Simulation summary

DFT-PBEsol gives Ni3Pd2PtMnFe [Pm] (at 1.5 GPa) a lattice constant a of 4.537 Å, a b of 2.657 Å, a unit-cell parameter c of 8.536 Å, a mass per unit volume of 11.43 g/cc, a mean nearest-neighbour (NN) spacing of 2.537 Å and a distance from iron to the closest atom in its first coordination shell of 2.557 Å.
DFT-PBEsol gives AlCoFe2C [P4/mmm] (at 3 GPa) a lattice constant a of 3.685 Å, a unit-cell parameter c of 3.679 Å, a mass per unit volume of 6.967 g/cc, a mean nearest-neighbour (NN) spacing of 1.994 Å, a distance from aluminum to the closest atom in its first coordination shell of 2.604 Å and a d_max from Al to its first coordination shell of 2.606 Å.
r2SCAN+D3(BJ) predicts that C2H2Cl4 [P21/c] (at 2 GPa) has a lattice constant a of 8.422 Å, a b of 10.07 Å, a unit-cell parameter c of 11.80 Å, a mass per unit volume of 2.228 g/cc, a mean nearest-neighbour (NN) spacing of 1.429 Å and a distance from carbon to the closest atom in its first coordination shell of 1.087 Å.
DFT-r2SCAN gives CdCoFe14 [Cmmm] (-1.2% biaxial strain in the (001) plane) a lattice constant a of 5.757 Å, a b of 8.154 Å, a unit-cell parameter c of 8.182 Å, a mass per unit volume of 8.242 g/cc, a mean nearest-neighbour (NN) spacing of 2.462 Å and a distance from iron to the closest atom in its first coordination shell of 2.413 Å.
DFT-PBEsol predicts that MoNbBa2O6 [Fm-3m] (at 5 GPa) (remark: not the ground state) has a lattice constant a of 8.021 Å, a mass per unit volume of 7.202 g/cc, a mean nearest-neighbour (NN) spacing of 2.168 Å, a distance from barium to the closest atom in its first coordination shell of 2.836 Å, a d_max from Ba to its first coordination shell of 2.836 Å and a relative change in volume ΔV/V_0 of -2.450 %.
DFT-r2SCAN gives Y3SiN [Cmcm] a lattice constant a of 3.718 Å, a b of 12.19 Å, a unit-cell parameter c of 9.270 Å, a mass per unit volume of 4.883 g/cc, a mean nearest-neighbour (NN) spacing of 2.545 Å and a distance from yttrium to the closest atom in its first coordination shell of 2.425 Å.
DFT-r2SCAN gives ordered Si0.5Ge0.25Sn0.25 [Pmm2] (+3% biaxial strain in the (001) plane) a lattice constant a of 4.182 Å, a b of 4.203 Å, a unit-cell parameter c of 5.665 Å, a mass per unit volume of 4.128 g/cc, a mean nearest-neighbour (NN) spacing of 2.486 Å and a distance from germanium to the closest atom in its first coordination shell of 2.473 Å.
rVV10 predicts that C4H10Se [P21] (at 2 GPa) has a lattice constant a of 5.032 Å, a b of 4.786 Å, a unit-cell parameter c of 10.27 Å, a mass per unit volume of 1.861 g/cc, a mean nearest-neighbour (NN) spacing of 1.150 Å and a distance from selenium to the closest atom in its first coordination shell of 1.490 Å.
DFT-r2SCAN gives Ga2V6C [I4/mmm] (remark: doubtful: the cell's symmetry or starting geometry may have kept it from a lower structure) a lattice constant a of 5.751 Å.
DFT-r2SCAN gives Be2Cd3Se3Te2 [R3m] (at 4 GPa) a lattice constant a of 3.816 Å, a unit-cell parameter c of 48.95 Å, a mass per unit volume of 6.838 g/cc, a mean nearest-neighbour (NN) spacing of 2.699 Å and a mean bond length between the Be site and its 6 nearest neighbours of 2.585 Å.
DFT-PBEsol gives NiTbC2 [Amm2] a lattice constant a of 3.559 Å, a b of 4.488 Å, a unit-cell parameter c of 5.915 Å, a mass per unit volume of 8.495 g/cc and a mean nearest-neighbour (NN) spacing of 1.817 Å.
DFT-HSE06 gives AuAgCl6 [P312] (at 0.5 GPa) a lattice constant a of 6.193 Å, a unit-cell parameter c of 5.866 Å, a mass per unit volume of 4.411 g/cc, a mean nearest-neighbour (NN) spacing of 2.381 Å, a distance from silver to the closest atom in its first coordination shell of 2.702 Å and a d_max from Ag to its first coordination shell of 2.702 Å.
DFT-r2SCAN predicts that HgCu2GeSeTe3 [Cm] has a lattice constant a of 8.609 Å, a b of 8.628 Å, a unit-cell parameter c of 7.249 Å, a mass per unit volume of 6.562 g/cc, a mean nearest-neighbour (NN) spacing of 2.520 Å and a cell angle beta (conventional cell) of 125.9 degrees.
DFT-r2SCAN predicts that CsNiO2 [Cmcm] (no spin) has a lattice constant a of 5.332 Å, a b of 12.12 Å, a unit-cell parameter c of 5.385 Å, a mass per unit volume of 4.267 g/cc and a mean nearest-neighbour (NN) spacing of 2.099 Å.
DFT-PBEsol predicts that GaNiKF6 [P312] (spins parallel) has a lattice constant a of 5.201 Å, a unit-cell parameter c of 5.713 Å, a mass per unit volume of 3.492 g/cc and a mean nearest-neighbour (NN) spacing of 2.005 Å.
DFT-r2SCAN predicts that MgCuZn2O4 [I-42m] (at 4 GPa) has a lattice constant a of 4.434 Å, a unit-cell parameter c of 9.327 Å, a mass per unit volume of 5.119 g/cc, a mean nearest-neighbour (NN) spacing of 1.951 Å, a distance from copper to the closest atom in its first coordination shell of 1.963 Å and a d_max from Cu to its first coordination shell of 1.963 Å.
DFT-r2SCAN gives Sn2La5O12 [C2/m] a lattice constant a of 13.10 Å, a b of 6.215 Å, a unit-cell parameter c of 7.754 Å, a mass per unit volume of 6.187 g/cc, a mean nearest-neighbour (NN) spacing of 2.237 Å and a cell angle beta (conventional cell) of 107.1 degrees.
DFT-PBEsol gives MoV2TiO6 [R3] a lattice constant a of 4.815 Å, a unit-cell parameter c of 14.78 Å, a mass per unit volume of 5.734 g/cc and a mean nearest-neighbour (NN) spacing of 1.962 Å.
DFT-r2SCAN predicts that zeta phase Zn13Fe has a lattice constant a of 10.61 Å, a b of 7.484 Å, a unit-cell parameter c of 4.999 Å, a mass per unit volume of 7.720 g/cc, a mean nearest-neighbour (NN) spacing of 2.531 Å and a cell angle beta (conventional cell) of 100.9 degrees. Measurements on it find a = 10.862, b = 7.608, c = 5.061 Å (X-ray diffraction, on the paper's own axes) and a density of 7.18 g/cm³ (monoclinic).
DFT-r2SCAN predicts that CuAuBr6 [R-3] (-1% biaxial strain in the (0001) plane) has a lattice constant a of 6.511 Å, a unit-cell parameter c of 17.40 Å, a mass per unit volume of 5.769 g/cc, a mean nearest-neighbour (NN) spacing of 2.540 Å, a distance from gold to the closest atom in its first coordination shell of 2.572 Å and a d_max from Au to its first coordination shell of 2.572 Å.
DFT-r2SCAN gives Hf3ScC2Te2 [P3m1] a lattice constant a of 3.524 Å, a unit-cell parameter c of 13.14 Å, a mass per unit volume of 10.10 g/cc and a mean nearest-neighbour (NN) spacing of 2.483 Å.
DFT-HSE06 gives KBa2BiO5 [Immm] a lattice constant a of 4.271 Å, a b of 6.482 Å, a unit-cell parameter c of 12.14 Å, a mass per unit volume of 5.956 g/cc, a mean nearest-neighbour (NN) spacing of 2.329 Å and a distance from bismuth to the closest atom in its first coordination shell of 2.095 Å.
DFT-r2SCAN predicts that Sn2InAu9 [P-6m2] has a lattice constant a of 3.594 Å, a mass per unit volume of 14.13 g/cc, a mean nearest-neighbour (NN) spacing of 2.781 Å, a distance from tin to the closest atom in its first coordination shell of 2.802 Å and a d_max from Sn to its first coordination shell of 2.805 Å.
DFT-r2SCAN gives NbPbNO2 [P4/mmm] a lattice constant a of 4.025 Å, a unit-cell parameter c of 4.131 Å, a mass per unit volume of 8.588 g/cc, a mean nearest-neighbour (NN) spacing of 2.190 Å, a distance from nitrogen to the closest atom in its first coordination shell of 2.066 Å and a d_max from N to its first coordination shell of 2.066 Å.
DFT-PBEsol gives Al8AgNi6Pt [Cmmm] a lattice constant a of 5.754 Å, a b of 24.35 Å, a unit-cell parameter c of 2.863 Å, a mass per unit volume of 7.211 g/cc and a mean nearest-neighbour (NN) spacing of 2.504 Å.
DFT-PBEsol predicts that AuCu3Rh2La4 [Cm] (-1% biaxial strain in the (001) plane) has a lattice constant a of 10.12 Å, a b of 3.977 Å, a unit-cell parameter c of 11.39 Å, a mass per unit volume of 8.829 g/cc, a mean nearest-neighbour (NN) spacing of 2.709 Å and a distance from lanthanum to the closest atom in its first coordination shell of 2.789 Å.
DFT-HSE06 predicts that ZnSb2O6 [C2/m] (at 5 GPa) has a lattice constant a of 9.810 Å, a b of 3.785 Å, a unit-cell parameter c of 6.426 Å, a mass per unit volume of 6.333 g/cc, a mean nearest-neighbour (NN) spacing of 1.917 Å and a distance from zinc to the closest atom in its first coordination shell of 1.986 Å. In the lab, ZnSb2O6 (ordonezite, P42/mnm) at ambient pressure shows a density of 6.64 g/cm³.
DFT-r2SCAN gives VSiC2 [P3m1] (-1% uniaxial strain along [11-20]) a lattice constant a of 3.110 Å, a unit-cell parameter c of 15.63 Å, a mass per unit volume of 3.946 g/cc, a mean nearest-neighbour (NN) spacing of 1.896 Å, a distance from vanadium to the closest atom in its first coordination shell of 1.901 Å and a d_max from V to its first coordination shell of 2.037 Å.
r2SCAN+D3(BJ) gives ordered Hf0.5Zr0.5S0.5Te0.5Se [Pm] (-1.5% biaxial strain in the (100) plane) a lattice constant a of 6.404 Å, a b of 3.729 Å, a unit-cell parameter c of 6.463 Å, a mass per unit volume of 6.320 g/cc, a mean nearest-neighbour (NN) spacing of 2.625 Å and a distance from tellurium to the closest atom in its first coordination shell of 2.877 Å.
DFT-PBEsol predicts that TiCrNb2C4 [C2/m] has a lattice constant a of 10.01 Å, a b of 3.090 Å, a unit-cell parameter c of 5.309 Å, a mass per unit volume of 6.852 g/cc, a mean nearest-neighbour (NN) spacing of 2.131 Å and a cell angle beta (conventional cell) of 99.92 degrees.
DFT-PBEsol predicts that NiYS3 [Pnma] has a lattice constant a of 6.860 Å, a b of 8.888 Å, a unit-cell parameter c of 5.513 Å, a mass per unit volume of 4.817 g/cc, a mean nearest-neighbour (NN) spacing of 2.384 Å and a distance from nickel to the closest atom in its first coordination shell of 2.298 Å.
r2SCAN+D3(BJ) predicts that C34H42N6NiS4 [P-1] (at 1 GPa) (remark: doubtful: two programs disagree under rVV10) has a lattice constant a of 6.664 Å, a b of 8.129 Å and a unit-cell parameter c of 15.77 Å.